Simulation summary

At the PBE0@PBE level, α-lithium gallium oxide (under uniaxial strain of -1.5% in the [0001] direction) shows a computed min. direct gap of 6.598 eV. Experimentally, unstrained LiGaO2 (Pna21) has a band gap of 5.6 eV (powder, optical band gap).

According to MACE-MPA-0 (machine-learned potential), zinc metasilicate [No. 44] (initial symmetry: Cm (No. 8)) has a cell volume per atom of 9.2 Å³ per atom. When ZnSiO3 (C2/c) is measured, the volume is 11.05 Å³/atom (diffraction).

At the PBEsol level, CdHgSTe [P3m1] (-0.5% biaxial strain in the (0001) plane) (remark: without LO-TO splitting) shows a maximum zone-center phonon frequency (no LO-TO splitting) of 258 cm^-1.

According to MACE-MPA-0 (machine-learned potential), ZrTiV2N4 [P2/m] has a lowest zone-centre optic mode frequency (negative when imaginary) of -94.61 cm^-1.

According to PBE, ordered Ge0.25Si0.75 [No. 10] has a cell volume per atom of 21.2 Å³ per atom.

At the PET-OMat-S (machine-learned potential) level, La2Ge [P63/mmc] (remark: without LO-TO splitting) shows a maximum zone-center phonon frequency (no LO-TO splitting) of 149 cm^-1.

At the LAK level, kesterite-type CZTSe (-2.25% equibiaxial strain in (001), other strain components zero) shows a computed electronic band gap of 0.51 eV. In experiments on unstrained Cu2ZnSnSe4 (kesterite, I-4), the band gap is 1.0 eV (approximate value).

At the GFN1-xTB (tight binding) level, a nanosheet of NbWSe4 shows a N(E) within ~0.2 eV of EF of 0.688 states/eV per atom and an in-plane ⟨Y2D⟩ of 58.34 N/m.